MACE-MPA-0 (machine-learned potential) run on Mn2Co4GaGe [R-3m] finished: heat of formation = -0.26 eV atom⁻¹
PBE+D3(BJ) run on AsSbSeTe2 [P21/m, No. 11] finished: average distance from the As site to its 6 nearest neighbors = 2.833 angstrom
PET-OMat-S (machine-learned potential) run on intermetallic TiCo2 [P63/mmc, No. 194] finished: V/N = 12.2 A^3/atom; vs expt.: TiCo2 (Fd-3m): volume 12.55 Å³/atom (diffraction)
DFT-PBE run on palladium nickel germanide (Pd3NiGe4) [Pm, No. 6], P = 5 GPa finished: D(E) averaged from about 0.2 eV below to about 0.2 eV above EF = 0.295 states/eV per atom
DFT-PBEsol run on dysprosium niobate [I41/amd, No. 141] finished: net magnetic moment μ = 0.83 Bohr magnetons per atom
PBE+D3(BJ) run on Mo2S3Se [P3m1, No. 156] (remark: without LO-TO splitting) finished: highest Γ-point phonon frequency = 461 1/cm
RPBE run on platinum cobalt boride (PtCoB2) [Pmn21, No. 31], fixed FeCoB2 cell finished: D(E) averaged from about 0.2 eV below to about 0.2 eV above EF = 0.531 states/eV per atom
MACE-MPA-0+D3(BJ) (machine-learned potential) run on sodium manganese arsenide (NaMnAs) [P4/nmm, No. 129], +2.4% (110) biaxial strain finished: V/N = 18.6 A^3/atom; vs expt.: unstrained NaMnAs (P4/nmm): volume 20.87 Å³/atom (diffraction)
DFT-PBE run on WReSSe3, atomically thin sheet finished: D(E) averaged from about 0.2 eV below to about 0.2 eV above EF = 0.406 states/eV per atom
DFT (LDA) run on intermetallic CoPtNi6 [P4/mmm, No. 123] finished: net magnetic moment μ = 0.72 Bohr magnetons per atom
PET-OMAD-S (machine-learned potential) run on Ge2SeTe [R-3m, No. 166], P = 1 GPa finished: V/N = 23.2 A^3/atom
rev-vdW-DF2 run on 2H-lead iodide, +1.5% (0001) biaxial strain finished: lowest q = 0 optical phonon frequency ν_opt (minus sign if imaginary) = 56.66 1/cm
GW (G0W0@PBEsol) run on magnesium indium hafnium oxide (MgIn2HfO6) [P-3m1, No. 164], +2.25% axial strain in the [11-20] direction finished: calculated direct gap Eg,dir = 2.807 eV
DFT-PBE run on B2 CaCd finished: ρ = 4.459 g/cm^3, average nearest-neighbour interatomic distance = 3.329 angstrom, a-axis length = 3.844 angstrom, average distance from the Ca site to its 8 nearest neighbors = 3.329 angstrom; vs expt.: a = 3.83 Å (bcc)
DFT-PBE run on intermetallic Y2RhZn [P4/mmm, No. 123], +3% biaxial strain parallel to (001), zero out-of-plane strain finished: average nearest-neighbour interatomic distance = 3.070 angstrom, minimum first-shell coordination distance d_min of Y = 3.043 angstrom, longest center-to-vertex distance in the Y coordination polyhedron = 3.692 angstrom
MEAM (force field) run on intermetallic MnCoNi6 [P4/mmm, No. 123], +1.6% (001) biaxial strain finished: V/N = 11.3 A^3/atom
DFT-r2SCAN run on SnSi2CGe2 [Cm, No. 8], +1.2% (001) biaxial strain finished: a-axis length = 12.71 angstrom, lattice constant b = 3.726 angstrom, c = 5.352 angstrom, ρ = 4.795 g/cm^3, average nearest-neighbour interatomic distance = 2.152 angstrom, minimum first-shell coordination distance d_min of Si = 1.901 angstrom
PBE+D3(BJ) run on hafnium zirconium vanadium telluride (HfZrVTe6) [P3m1, No. 156], +4.5% axial strain in the [1-100] direction finished: avg. transverse strain εT = -1.032 %
DFT-PBEsol run on rubidium hafnium selenide (Rb4HfSe4) [P-43m, No. 215] finished: ρ = 4.207 g/cm^3, average nearest-neighbour interatomic distance = 2.930 angstrom, a-axis length = 6.911 angstrom, average distance from the Hf site to its 4 nearest neighbors = 2.505 angstrom
DFT-PBEsol run on InBP2 [P3m1, No. 156] finished: lowest q = 0 optical phonon frequency ν_opt (minus sign if imaginary) = 69.26 1/cm
DFT-HSE06 run on lithium tantalum niobium oxide (Li2TaNbO6) [R3, No. 146] finished: calculated band-gap energy = 4.92 eV
PBE+D3(BJ) run on hafnium titanium sulfide (HfTiS4) [P2/m, No. 10] finished: lowest q = 0 optical phonon frequency ν_opt (minus sign if imaginary) = 53.68 1/cm
PBE0@PBE run on tungsten molybdenum oxide (WMoO6) [Pm, No. 6], -1.2% axial strain in the [010] direction finished: calculated direct gap Eg,dir = 4.783 eV
DFT (LDA) run on Ta2SbVO10 [Pm] finished: ρ = 7.170 g/cm^3, average nearest-neighbour interatomic distance = 1.885 angstrom, a-axis length = 6.099 angstrom, lattice constant b = 3.707 angstrom, c = 7.133 angstrom, conventional-cell β = 94.15 °
DFT-PBEsol run on intermetallic MnCoIr [Imma, No. 74] (remark: not the ground state) finished: V/N = 13.4 A^3/atom
DFT-HSE06 run on chromium cobalt bromide (CrCoBr4) [Cmmm, No. 65], P = 6 GPa finished: max. atomic spin moment ms = 3.068 μB
PBE+D3(BJ) run on WMoSe2Te2 [P-6m2, No. 187], -0.75% (0001) biaxial strain (remark: doubtful) finished: ε(0) = 17.5
DFT (LDA) run on intermetallic Co5CuSn6 [P-3m1, No. 164] finished: D(E) averaged from about 0.4 eV below to about 0.4 eV above EF = 0.810 states/eV per atom
SevenNet-0 (machine-learned potential) run on lead zirconium titanium oxide (Pb3ZrTi2O9) [P4mm, No. 99] finished: elastic constant C44 = 31.37 GPa
DFT (LDA) run on GeSb2Se2Te2 [R-3m, No. 166], +1.5% (0001) biaxial strain finished: D(E) averaged from about 0.2 eV below to about 0.2 eV above EF = 0.125 states/eV per atom, energy difference ΔE with respect to the unstrained lattice = 2.675 meV atom⁻¹, average in-plane stress (σxx + σyy)/2 (tensile > 0) = 1.100 GPa
DFT-PBE run on InAl2N3 [Cm], +1.2% biaxial strain in the (010) plane finished: V/N = 12.5 A^3/atom
DFT-r2SCAN run on intermetallic Ru2CoSn [P42/mmc, No. 131] finished: net magnetic moment μ = 0.96 Bohr magnetons per atom